Mo2Mn3Si [#194], (10-11) slab by r2SCAN+rVV10 => surface energy 2.75 J/m2
pyrophanite (MnTiO3) [R-3] by r2SCAN+U => shear modulus 69 GPa, Young's modulus 183 GPa
ZrWS5 [Pc] by r2SCAN+rVV10 => calculated band gap 1.06 eV
W2Fe6C [#47], transition: Curie by r2SCAN linear response, Monte Carlo => Curie temperature by linear response 1387 K
SrTaCu2As3 [#14] by r2SCAN meta-GGA => magnetic moment 0.00 μB/atom
Sn2(PO4)F [#129] by r2SCAN+rVV10 => magnetic moment 0.00 μB/atom
Cu22BeAl4 [#216] by r2SCAN meta-GGA => density 7.90 g/cm³, energy above competing phases 56 meV/atom, cohesive energy 3.92 eV/atom, states at Fermi level 0.31 per eV per atom
Cu2Ge2MoTe5 [P1] by r2SCAN+rVV10 => magnetic moment 0.00 μB/atom
Ti2RuSi [#225] by r2SCAN meta-GGA => density 6.41 g/cm³, energy above competing phases 362 meV/atom, cohesive energy 5.57 eV/atom, states at Fermi level 1.21 per eV per atom
Be3WN4 [#215] by r2SCAN meta-GGA => bulk modulus 198 GPa
Cs10Rb2TiPb5Sn3S4 [#11], (111) slab by r2SCAN+rVV10 (remark: perhaps lowered by a distortion) => surface energy 0.23 J/m2
NaAl(CO3)2 [R-3] by G0W0@r2SCAN => calculated excess of the least direct gap over the band gap by G0W0, before the exciton 0.58 eV
Mn5Pt2S12 [#141] by r2SCAN meta-GGA (remark: the magnetic order is undecided) => magnetic moment 0.23 μB/atom
Mn2FeSbO6 [#146] by r2SCAN+U => largest atomic moment 4.17 μB, magnetisation 0.51 T, lead of parallel spins over the best other order -99 meV per magnetic atom [expt.: Mn2FeSbO6 (ilmenite-type, Fe/Sb disordered, R-3): saturation moment per atom = 0.435 μB (ceramic, 10 K, SQUID magnetometry)]
MgCo2O3 [Cmc21] by r2SCAN+U => density 4.41 g/cm³, energy above competing phases 44 meV/atom
Al2SnO4 [#14], no spin by r2SCAN+rVV10 => density 4.99 g/cm³, cohesive energy 5.99 eV/atom